Calculated properties

Calculations on WMoO₆ (Amm2) (biaxially strained by -1.6% in the (001) plane) with DFT-LDA (remark: doubtful: it includes the strain energy of another functional's geometry) yield an E(ε) − E(0) of 3.479 meV per atom.
With MACE-MPA-0 (machine-learned potential), we obtain for beryllium selenate (I-4) (in the unit cell of BeSO₄) an elastic constant C44 of 44.12 GPa, a ν_VRH of 0.243, a longitudinal acoustic velocity (polycrystalline average) of 5.387 km/s, a polycrystalline transverse sound velocity of 3.139 km/s and a Debye temperature from elastic wave velocities of 448.3 K.
Calculations on ZnCu₃ (Pm-3m) with GGA-PBE yield a volume per atom of 12.5 Å3/atom.
With rev-vdW-DF2, we obtain for SnGeSb₂Te₅ (R3m) (biaxially strained by -3.6% in the (0001) plane) a volume per atom of 30.8 Å3/atom.
With GGA-PBE, we obtain for Al₃Ga₂Sb₅ (Cm) (biaxially strained by -4.5% in the (001) plane) an effective mass of electrons of 0.14 mₑ.
With MACE-MPA-0 (machine-learned potential), we obtain for Pd₃CoSi₈ (Pmmm) a G_VRH of 13.09 GPa, an isotropic Young's modulus in the Voigt–Reuss–Hill (VRH) scheme of 38.06 GPa, a ν_VRH of 0.454, a longitudinal acoustic velocity (polycrystalline average) of 5.376 km/s, a polycrystalline transverse sound velocity of 1.556 km/s and a Debye temperature from elastic wave velocities of 212.1 K.
With GGA-PBE, we obtain for Mo₃Ta₃N₄ (P4mm) (-0.5% uniaxial deformation along [110]) a DOS within ~0.2 eV of EF of 0.330 states/eV per atom, an E(ε) − E(0) of 0.518 meV per atom and a uniaxial tensile stress (negative in compression) of -3.032 GPa.
With MACE-MPA-0 (machine-learned potential), we obtain for YLuAl2O6 (P-3m1) (+1% biaxial strain in the (0001) plane) an E(ε) − E(0) of 1.508 meV per atom and an average in-plane stress (σxx + σyy)/2 (tensile > 0) of 2.038 GPa.
Calculations on Ga₄InAlAs₆ (Cm) (biaxially strained by +3.6% in the (001) plane) with GGA-PBEsol (remark: without LO-TO splitting) yield a maximum zone-center phonon frequency (no LO-TO splitting) of 336 1/cm.
With MACE-MPA-0 (machine-learned potential), we obtain for InSc₂Y₂N₅ (I4mm) a volume per atom of 13.2 Å3/atom.
With mBJ, we obtain for LuScO₃ (P-3m1) an effective mass of electrons of 1.33 mₑ.
Calculations on lithium aluminum disulfide (P3m1) (biaxially strained by -1.5% in the (0001) plane) with PET-OMat-S (machine-learned potential) yield a lowest q = 0 optical phonon frequency ν_opt (minus sign if imaginary) of 88.28 1/cm.
With GFN1-xTB (tight binding), we obtain for SnSi4C5 (I-4m2) (-0.75% biaxial strain in the (001) plane) a calculated lowest direct band-gap energy E_dir of 2.177 eV.
Calculations on Ag3Sb (Pmm2) (+1% biaxial strain in the (001) plane) with r²SCAN yield a volume per atom of 19.8 Å3/atom. Experimentally, unstrained Ag3Sb (Pmm2) has a volume of 18.69 Å³/atom (diffraction).
Calculations on manganese diboride (P6/mmm) (+3% (0001) biaxial strain, out-of-plane dimension fixed) with DFT-LDA yield a DOS within ~0.4 eV of EF of 0.216 states/eV per atom and a maximum local spin moment of 2.595 μB. When unstrained MnB2 (P6/mmm) is measured, the ordered moment is 2.6 μB (powder, for Mn, neutron diffraction).
Calculations on GeSiO₄ (P321) (biaxially strained by +1% in the (0001) plane) with PET-OMat-S (machine-learned potential) yield an E(ε) − E(0) of 0.701 meV per atom and an average in-plane stress (σxx + σyy)/2 (tensile > 0) of 0.659 GPa.